First-principles data

## hexagonal NiPdGe [P-62m, No. 189]
LDA results
density of states within about 0.2 eV of the Fermi energy: 0.317 states/eV per atom

## tetragonal W4Mo3 [I4mm, No. 107]
MACE-MPA-0 (machine-learned potential) results
volume: 16.3 Å^3/atom

## ZnCdTe2 [P-4m2], +3.6% biaxial strain in the (001) plane
GW (G0W0@PBE) results
calculated smallest valence-to-conduction band gap at the same k-point: 1.690 eV

## trigonal Cd6S2Se3Te [P3m1, No. 156]
Stillinger-Weber (force field) results
softest optical mode frequency at q = 0 (negative if unstable): 33.93 cm-1

## W3MoO12 [P4], -2% uniaxial strain along [001]
PBE results
remark: doubtful
hole effective mass (harmonic mean over directions): 2.613 mₑ

## 2H-zinc selenide, biaxially strained by -0.75% in the (0001) plane
PET-OMat-S+D3(BJ) (machine-learned potential) results
energy relative to the unstrained structure: 1.034 meV per atom
average in-plane stress (tensile positive): -0.994 GPa

## Sr2CaWO6 [Pmmn]
PBE0@PBE results
calculated smallest valence-to-conduction band gap at the same k-point: 5.387 eV
lab value: Sr2CaWO6 (P21/c): optical gap = 3.6 eV (at room temperature, from the onset of optical absorption)

## monoclinic ordered W0.5Mo0.5Si2 [P2, No. 3]
PBEsol results
E_f: -0.48 eV atom⁻¹